| crystal | symmetry | case | theory | result | lab value |
|---|---|---|---|---|---|
| wurtzite GaP | P63mc | (10-10) surface, 6.7 Å film | PBE0@PBE | calculated VBM–CBM gap 2.97 eV | GaP (P63mc): band gap 2.19 eV (nanostructure, film, 10 K, photoluminescence excitation) |
| δ-tungsten mononitride | P-6m2 | (11-20) surface plane, 7.2 Å thick film | PBE | average nearest-neighbor distance ⟨dNN⟩ 2.138 Å; geometric slab thickness excluding atomic radii 5.594 Å; shortest interatomic contact 2.100 Å | - |
| ordered AlAs₀.₅Sb₀.₅ | P3m1 | neutral Al vacancy (next to 1 As and 3 Sb), 36-site supercell | PBE | mean outward displacement of first-shell atoms from the defect site -0.311 Å; maximum host-atom displacement 0.365 Å | - |
| AlIn3N4 | P-43m | neutral O interstitial, 32-atom cell, from the pure elements | r2SCAN+rVV10 | formation energy 0.46 eV | - |
| rock-salt BaO | Fm-3m | - | r2SCAN+D3(BJ) | cell volume per atom 21.4 Å^3/atom | - |
| Pb6S5Se | P-3m1 | Cu substituting for Pb (site 3 of 3), 5.56% Cu | PBE0 | calculated largest Eg near the Fermi energy 1.081 eV; calculated energy gap between occupied and unoccupied states 0.352 eV; net spin magnetisation per cell 0.986 Bohr magnetons; largest local magnetic moment (spin contribution) 0.048 Bohr magnetons | - |
| Ag₂CuSn | Pmn2₁ | - | PET-OMat-S (machine-learned potential) | G_Hill 18.75 GPa; E_Hill 52.23 GPa; ν (Hill average) 0.393; polycrystalline P-wave velocity 3.385 km s⁻¹; transverse elastic wave velocity in the polycrystal 1.422 km s⁻¹; Debye characteristic temperature from elastic data 183.3 K | - |
| Ga₂Al₄PAs₅ | Cm | - | GLLB-SC | calculated largest Eg near the Fermi energy 1.955 eV; calculated energy gap between occupied and unoccupied states 1.955 eV | - |
| Fe2Pt3PdNi2 | Cmmm | neutral Fe-on-Ni antisite, 32-atom cell | PBE | DOS near EF (about ±0.4 eV) 0.909 states/eV per atom; spin polarization P close to the Fermi level -49.43 %; net spin magnetisation per cell 39.95 Bohr magnetons; largest local magnetic moment (spin contribution) 3.211 Bohr magnetons | - |
| ordered Al₀.₅Ga₀.₅Te | - | isolated sheet | PBEsol+D3(BJ) | electron affinity 3.43 eV | - |
| Fe₄Co | C2/m | - | MEAM (force field) | cell volume per atom 11.6 Å^3/atom | - |
| VSnSe2S2 | - | sheet | PBEsol | E_vac − EF 5.55 eV | - |